Simulation summary

crystal & space group & case & theory & remark & volume [Å³/atom] & measured \\
\hline
TiNbO4 & P-4m2 & at 8 GPa & DFT-PBE & - & 10 & - \\
Zn$_3$MgO$_4$ & P3m1 & -1% uniaxial strain along [0001] & rigid-ion Morse (force field) & - & 12 & - \\
Heusler Ga$_2$RhLi & - & - & CHGNet 0.3.0 (machine-learned potential) & - & 14 & volume 13.55 Å³/atom (diffraction) \\
SnPdNiAu & P3m1 & +1.2% biaxial strain in the (11-20) plane & DFT-PBE & - & 19 & - \\
SiGe$_3$ & P$\bar{6}$m2 & - & DFT (LDA) & - & 21 & - \\
LiCuCoO2 & Pnma & - & PBE+U & - & 10 & - \\
SrSbP & P4/nmm & +2.4% biaxial strain in the (001) plane & PET-MAD-S 1.6 (machine-learned potential) & - & 30 & - \\
ZnCd$_3$Se$_2$Te$_2$ & Cm & -3% uniaxial strain along [001] & DFT-PBE & - & 31 & - \\
Cd$_3$Se$_2$Te & P6$_3$mc & - & DFT-PBEsol & - & 30 & - \\
Pt$_2$IrTe$_6$ & C2/m & - & DFT-PBE & - & 25 & - \\
YNb3C3 & P-6m2 & - & PET-OMAD-S (machine-learned potential) & doubtful: it relaxed to a cell whose proportions differ from the given one's by over 8% & 16 & - \\
Zr$_2$Ba$_2$N$_3$F$_3$ & P4mm & - & DFT-PBE & - & 18 & - \\
TaPb$_2$RuO$_6$ & Fm$\bar{3}$m & - & DFT-PBE & - & 13 & - \\
Pb$_4$SSe$_2$Te & Cm & +1.5% biaxial strain in the (100) plane & DFT-PBEsol & - & 29 & - \\
wurtzite InSb & P63mc & at 0.5 GPa & SevenNet-l3i5 (machine-learned potential) & - & 36 & InSb (F-43m) at ambient pressure: volume 33.98 Å³/atom (diffraction) \\
SnSi$_4$C$_5$ & P3m1 & -1% uniaxial strain along [0001] & DFT-PBE & - & 12 & - \\